Computed values

TiGeSi (010) (Cmcm) / RPBE / RPBE adsorption energy of H 0.13 eV / adsorption energy of OH calculated with the RPBE functional 0.014 eV / DFT-RPBE adsorption energy of atomic hydrogen minus that of OH 0.12 eV
ZnPSeS2 (C2/m) / HSE06+D3 / magnetic moment per atom 0.00 μB per atom
zinc-blende ZnSe (F-43m), Mg in an interstitial position / the study of a defect (r2SCAN, against HSE06's band edges) / defect formation energy at mid-gap under the most favorable growth conditions 1.59 eV / energy to form the interstitial from its elemental reservoir at a mid-gap Fermi level 0.34 eV
SrLa5Se8 (strontium lanthanum selenide) (I-4) / r2SCAN+rVV10 / D_calc 6.26 g/cc / E_compound − E_competing phases 5 meV per atom / cohesion energy 5.55 eV atom⁻¹ / N(EF) 0.60 per eV per atom
Ag24RuP7Te32 (P1) / r2SCAN+rVV10 / largest site-resolved magnetic moment 1.30 μ_B / magnetisation μ0M 0.02 T
intermetallic CuAl8 (I4/mmm) / r2SCAN / D_calc 3.36 g/cc / E_compound − E_competing phases 35 meV per atom / cohesion energy 3.66 eV atom⁻¹ / N(EF) 0.38 per eV per atom
Tl2ZnF4 (thallium zinc fluoride) (I4/mmm) / r2SCAN+rVV10 / E_form -2.24 eV atom⁻¹
Y5Al2Bi (I4/mcm) / r2SCAN+rVV10 / incompressibility 58 GPa
Ga3AlO6 (gallium aluminum oxide) (P-1) / HSE06 / theoretical band gap 4.63 eV [experiment: Al0.5Ga1.5O3 (alloy, monoclinic beta, C2/m): band gap 5.15 eV (film, XPS energy loss onset)]
KLa20Ag3S32 (potassium lanthanum silver sulfide) (I-4), (312)-oriented surface / r2SCAN / γ_surf 0.67 J/m^2
intermetallic NiPt3 (R-3m) / r2SCAN / E_form -0.10 eV atom⁻¹
barium arsenate (R-3m) / HSE06 / theoretical band gap 6.37 eV